First-principles data

With PBE+D3(BJ), we obtain for SbNbTe4 (P-6m2) (+2.4% uniaxial strain along [1-100]) a calculated energy gap of 0.0 eV.

Calculations on Ge₇Si₅ (P3m1, #156) with r²SCAN yield a calculated energy gap of 0.7 eV.

Calculations on AgNb (P4/nmm, #129) ((001) in-plane biaxial strain of +0.5%) with GGA-PBEsol yield a calculated energy gap of 0.0 eV.

Calculations on TiSTe (P3m1, #156) with LDA (VWN) yield a calculated energy gap of 0.0 eV.

Calculations on Cu₅Al₃ (P2/m, #10) with LDA yield a calculated energy gap of 0.0 eV.

Calculations on alpha-NaH₂N ([001] axis strained uniaxially by +3%) with mBJ yield a calculated energy gap of 5.2 eV.

Calculations on WMoB2 (I-4m2) with r²SCAN yield a calculated energy gap of 0.0 eV.

Calculations on Pt₄SiGe₃ (Pm, #6) ((001) in-plane biaxial strain of +1%) with optB88-vdW yield a calculated energy gap of 0.0 eV.

With LDA, we obtain for HMnO2 (P21/c) (+1.5% uniaxial strain along [100]) a calculated energy gap of 0.0 eV.

As measured, YNbO4 (C2/c) has a band gap of 4.4 eV (transmittance). With GGA-PBE, we obtain for YNbO4 (P2/c) (started as Pc) a calculated energy gap of 3.4 eV.

With HSE06, we obtain for LT-PtTiGe ((111) in-plane biaxial strain of -0.5%) a calculated energy gap of 1.6 eV.

Experiment gives unstrained TiO2 (anatase, I41/amd) a band gap of 3.2 eV. With GGA-PBEsol, we obtain for anatase TiO₂ (I4₁/amd, #141) ((001) in-plane biaxial strain of +2.4%) a calculated energy gap of 1.9 eV.

With LDA, we obtain for GeBi₂Se₂Te₂ (Imm2, #44) (pressurized to 2 GPa) a calculated energy gap of 0.0 eV.

With GGA-PBEsol, we obtain for TaTi (Cmmm, #65) ((001) in-plane biaxial strain of +3%, no out-of-plane cell relaxation) a calculated energy gap of 0.0 eV.

Calculations on Al₂CuNiRu (I4mm, #107) (keeping the RuNiAgAl₂ lattice) with GGA-PBEsol yield a calculated energy gap of 0.0 eV.

Calculations on ScGe₂SbSe₅ (P3m1, #156) ([11̄00] axis strained uniaxially by +1.5%) with LDA yield a calculated energy gap of 0.5 eV.